Simulation summary

We ran PBE on GdPt2AgZn2 intermetallic [#44] ((001)-plane biaxial strain: +1.2%) and found that its calculated band gap E_g is 0.00 eV.

When In6TeSe2S3 [#8] (-3.6% [100] uniaxial strain, lateral dimensions fixed) is calculated with PET-MAD-S 1.6+D3(BJ) (machine-learned potential), the strain energy is 8.659 meV per atom and the σ_uniaxial (tensile > 0) is -2.745 GPa.

We ran PBE on LaNiLi intermetallic [#189] (-3.6% [0001] uniaxial strain) and found that its ⟨ε_⊥⟩ is 1.480 %.

When CdAl2Se4 [Fd-3m] is calculated with PBEsol, the volume is 22.6 Å³/atom. In experiments on CdAl2Se4 (I-4), the volume is 25.20 Å³/atom (diffraction).